Hf2SnSiO8 (I-4m2, no. 119), +4.5% (100) biaxial strain
functional: DFT-r2SCAN
calculated Eg^dir: 3.464 eV

FeNi2 (I4/mmm, no. 139)
functional: LAK
magnetic moment: 1.41 μB per atom
measured: FeNi2 (alloy, Fm-3m): saturation moment per atom = 1.444 μB (2 K, SQUID)

Ag3AsSe3 (R3c), +2.25% biaxial strain in the (0001) plane, other dimensions held
functional: mBJ
effective mass of electrons: 0.34 mₑ

Li6SiCrO8 (Pm, no. 6)
functional: PET-OMAD-S (machine-learned potential)
remark: without LO-TO splitting
maximum zone-center phonon frequency (no LO-TO splitting): 917 cm-1

Hg4S3Se (P3m1)
functional: MACE-MPA-0 (machine-learned potential)
formation energy from the elements: -0.15 eV atom⁻¹

B2NP (P-6m2, no. 187)
functional: rev-vdW-DF2
Hill shear modulus: 43.71 GPa
isotropic Young's modulus in the Voigt–Reuss–Hill (VRH) scheme: 113.0 GPa
C11: 438.1 GPa
C12: 229.1 GPa
C13: 0.25 GPa
C33: 33.18 GPa

tetragonal GeO2, -1% (001) biaxial strain
functional: CHGNet 0.3.0 (machine-learned potential)
elastic strain energy: 2.057 meV atom⁻¹
average in-plane stress (tensile positive): -3.463 GPa

ScYN2 (C2/m, no. 12)
functional: r2SCAN+rVV10
calculated Eg^dir: 1.060 eV